Computed values

crystal, space group, system, observed, method, remark, result
BaIn3Zn, I4mm, -, -, r2SCAN+SOC, -, enthalpy of formation -0.48 eV atom⁻¹
Ga2Te3 (gallium(III) telluride), I4_1md, (001) in-plane biaxial strain of +1.5%, -, DFT (r2SCAN), -, atomic volume 36.6 Å3/atom
AgAlO2 (silver aluminate), P6_3/mmc, -, -, DFT (r2SCAN), -, enthalpy of formation -2.23 eV atom⁻¹
In2Ni, Fm-3m, with the lattice vectors of PdIn2, -, DFT (LDA), -, total magnetic moment per atom 0.00 Bohr magnetons per atom
monoclinic SiAs, C2/m, at 1.5 GPa, -, HSE06+D3(BJ), -, lowest ω_opt(Γ) (< 0 if imaginary) 70.52 cm⁻¹
Zn3WN4, I-42m, -, -, DFT-PBEsol, -, enthalpy of formation -0.33 eV atom⁻¹
SSbSc2, R3m, -, -, hybrid DFT (HSE06), doubtful: it includes the strain energy of another functional's geometry, enthalpy of formation -1.37 eV atom⁻¹
ordered Mg0.75Cd0.25S0.25Te0.75, R3m, -, -, DFT-PBEsol, -, effective mass of electrons 0.17 m₀
NSiVW, Pmm2, -, -, RPA@r2SCAN, -, enthalpy of formation -0.26 eV atom⁻¹
AuCs2I, Cmcm, -, -, DD-r2SCANH, -, theoretical lowest direct bandgap 2.191 eV
MoSi6Ti2, C222, -, -, DFT (r2SCAN), -, λ 0.244; electronic mean free path ℓ at 300 K 14.50 nm
HfWB2, Amm2, -, -, DFT-PBEsol, -, lowest ω_opt(Γ) (< 0 if imaginary) 165.6 cm⁻¹; λ 0.201; electronic mean free path ℓ at 300 K 17.38 nm
GaAl3AsP2Sb, Amm2, -, -, MACE-MPA-0 (machine-learned potential), -, incompressibility 76 GPa
InS, R-3m, -, InS (Pnnm): volume 23.29 Å³/atom (diffraction), r2SCAN+rVV10, -, atomic volume 26.4 Å3/atom
Sb2SnY, P4/mmm, -, -, DFT (r2SCAN), -, atomic volume 30.1 Å3/atom
LuPd, Cmcm, -, -, DFT (r2SCAN), -, average DOS within approximately ±0.2 eV of the Fermi level 0.597 states/eV per atom; average Fermi velocity 5.572 10⁵ m/s
LiAlS2 (lithium aluminum disulfide), P-4m2, -, -, GAM, -, shear modulus (VRH average) 25.21 GPa; VRH Young's modulus 64.57 GPa; C11 117.3 GPa; C12 9.80 GPa; C13 31.31 GPa
CdCl3Fr, Pm-3m, +2.25% shear deformation between [110] and [001], -, DFT-PBEsol, -, theoretical electronic band gap 1.64 eV
ordered Zn0.5Cd0.25Hg0.25S0.75Se0.25, Pm, -, -, evGW0@r2SCAN, -, theoretical lowest direct bandgap 1.630 eV
huanzalaite (magnesium tungstate), -, (001) in-plane biaxial strain of +0.8%, -, DFT-PBEsol, -, strain energy Es 1.068 meV/atom; mean in-plane normal stress in the tension-positive convention 1.921 GPa
AuCuSn, I4mm, -, -, HISS, -, lowest ω_opt(Γ) (< 0 if imaginary) 77.06 cm⁻¹
cubic potassium zinc fluoride, -, -, -, hybrid DFT (HSE06), -, theoretical electronic band gap 6.25 eV
CuOTeY, P4/nmm, -, -, DFT (r2SCAN), -, atomic volume 18.6 Å3/atom
BaMgO8S2, P-3m1, -, -, hybrid DFT (HSE06), -, theoretical lowest direct bandgap 7.658 eV